Computed values

YAlN2 (space group P3m1) by DFT-PBEsol => density 4.263 g/cm³, mean distance to the nearest neighbour 1.998 Å, lattice constant a 3.445 Å, lattice constant c 10.90 Å, mean distance from the Y site to its 4 nearest neighbours 2.193 Å
Ge3Si2C (space group Imm2, no. 44), under uniaxial strain of +1.5% in the [001] direction by DFT (LDA) => lattice constant a 3.631 Å, lattice constant b 10.87 Å, lattice constant c 5.236 Å, density 4.599 g/cm³, mean distance to the nearest neighbour 2.074 Å, shortest distance from C to its first shell of neighbours 1.878 Å
SnGe3SSe3 (space group Pm, no. 6) by DFT (LDA) => volume 22.1 Å³/atom
BaTiO3 (space group Amm2), at 4 GPa by DFT-PBE => density 5.942 g/cm³, mean distance to the nearest neighbour 2.075 Å, shortest distance from Ti to another atom 1.868 Å; vs experimental value: BaTiO3 (phase not stated) at ambient pressure: density 5.9873 g/cm³ (powder, X-ray density, calcined at 900 C, X-ray diffraction)
ZrCo6Ge6 (space group P6/mmm, no. 191), under biaxial strain of -0.8% in the (11-20) plane by PBE+SOC => density of states within about 0.4 eV of the Fermi level 0.666 states/eV per atom
hexagonal NiTe, under biaxial strain of -1% in the (0001) plane by DFT (LDA) (remark: without LO-TO splitting) => top optical phonon 211 cm-1
IrCo2Ni (space group P3m1) by PET-OMat-S (machine-learned potential) => volume 12.1 Å³/atom
zinc-blende Si0.5Ge0.5 (space group F-43m, no. 216), under biaxial strain of -0.5% in the (001) plane by PBE0 => computed smallest direct gap 3.475 eV
wurtzite ZnSe (space group P63mc) by vdW-DF-cx => volume 23.3 Å³/atom; vs experimental value: volume 22.39 Å³/atom (diffraction)
CuAu-ordered Ga0.5Al0.5As by DFT-PBE => bulk modulus 64 GPa
ordered Ge0.25Si0.75 (space group Pmn21, no. 31), under biaxial strain of +1.5% in the (010) plane by Tersoff (force field) (remark: without LO-TO splitting) => top optical phonon 512 cm-1; vs experimental value: Ge0.25Si0.75 (diamond-type random alloy, Fd-3m): highest zone-centre phonon 502 cm⁻¹ (film, 300 K, Raman scattering)
LuYCo4 (space group F-43m, no. 216), +2% [110] uniaxial strain, lateral dimensions fixed by PET-OMat-S (machine-learned potential) => energy relative to the unstrained cell 2.530 meV/atom, uniaxial stress, positive in tension 2.701 GPa
ordered Ge0.25Si0.75O2 (space group C2/m, no. 12), under biaxial strain of +2% in the (010) plane by DFT-PBE => computed band gap 3.41 eV
Cr2SbP2 (space group P63/mmc, no. 194) by rev-vdW-DF2 => computed band gap 0.00 eV
GeHfO4 (space group P-3m1, no. 164), P3m1 ordering, 25% unlike pairs by SevenNet-0 (machine-learned potential) => volume 25.4 Å³/atom; vs experimental value: GeHfO4 (I41/a): volume 10.34 Å³/atom (diffraction)
Li2TaNbO6 (space group Pmm2, no. 25) by DFT-PBEsol (remark: doubtful) => mean electron mass 0.47 m_e
TaS2, sheet, -1% equibiaxial in-plane strain by SevenNet-0 (machine-learned potential) (remark: without LO-TO splitting) => top optical phonon 353 cm-1
SnZr3S2Se6 (space group Pm, no. 6) by PBE+D3(BJ) => mean distance from the Sn site to its 6 nearest neighbours 2.688 Å
wurtzite CuCl (space group P63mc) by DFT-r2SCAN => volume 19.4 Å³/atom; vs experimental value: volume 21.25 Å³/atom (diffraction)
InS (space group P63mc, no. 186) by DFT (LDA) (remark: doubtful) => density of states at the Fermi level 0.348 states/eV per atom
ordered Ta0.5Nb0.5P (space group P-6m2, no. 187), at 3 GPa by WC => density of states at the Fermi level 0.621 states/eV per atom, mean Fermi velocity 3.431 10⁵ m/s
Ge2Si (space group C2/m, no. 12), under biaxial strain of +0.5% in the (001) plane by PET-MAD-S 1.6 (machine-learned potential) => volume 22.0 Å³/atom
Li3In2CoO6 (space group C2/m) by DFT-PBEsol => volume 10.0 Å³/atom
Li3La (space group Pm-3m, no. 221) by DFT-r2SCAN (remark: doubtful) => volume 27.7 Å³/atom
FeNiB2 (space group Imma, no. 74), under biaxial strain of +3% in the (001) plane by DFT-PBEsol => net moment 0.19 μB/atom
TiSiO4 (space group P2), -3% biaxial strain in the (100) plane by PBEsol+U (remark: doubtful) => hole mass (harmonic mean over directions) 3.123 m_e
ScInSi2O7 (space group C2) by DFT-r2SCAN => hole mass (harmonic mean over directions) 2.436 m_e, shear modulus (Hill average) 72.93 GPa, Young's modulus (Hill average) 191.6 GPa, Poisson's ratio (Hill average) 0.314, longitudinal speed of sound in a polycrystal 7.988 km/s
anti-NiAs-type NbN by DFT-PBE => elastic constant C13 162.9 GPa, elastic constant C33 619.3 GPa, elastic constant C44 192.8 GPa, Poisson's ratio (Hill average) 0.244, longitudinal speed of sound in a polycrystal 8.347 km/s, transverse speed of sound in a polycrystal 4.857 km/s; vs experimental value: NbN (hexagonal epsilon-NbN, P63/mmc): Poisson's ratio 0.272 (ceramic, 300 K, ultrasonic interferometry), longitudinal speed of sound 8.77 km/s (ceramic, 300 K, ultrasonic interferometry), transverse speed of sound 4.91 km/s (ceramic, 300 K, ultrasonic interferometry)
Ag (space group Fm-3m) by DFT (LDA) => elastic constant C44 59.01 GPa, Poisson's ratio (Hill average) 0.373, longitudinal speed of sound in a polycrystal 4.138 km/s, transverse speed of sound in a polycrystal 1.862 km/s, elastic Debye temperature 248.0 K; vs experimental value: C44 43.7 GPa (single crystal, 293 K, isothermal), Poisson's ratio 0.37 (fcc), longitudinal speed of sound 3704 m/s (293 K), transverse speed of sound 1600 m/s, Debye temperature 215 K (fcc, 298 K)
WNbCo6 (space group P4/mmm, no. 123), under biaxial strain of +1.2% in the (001) plane by DFT-PBEsol => density of states within about 0.2 eV of the Fermi level 0.992 states/eV per atom, energy relative to the unstrained cell 4.323 meV/atom, mean in-plane stress, positive in tension 5.168 GPa
CoZnOS (space group P3m1), +1.2% biaxial strain in the (0001) plane by DFT-PBEsol => strain normal to the (0001) plane -0.887 %
TaNb2VO10 (space group Amm2, no. 38) by PET-OMat-S (machine-learned potential) => lowest optical phonon at the zone centre (negative if imaginary) -70.51 cm⁻¹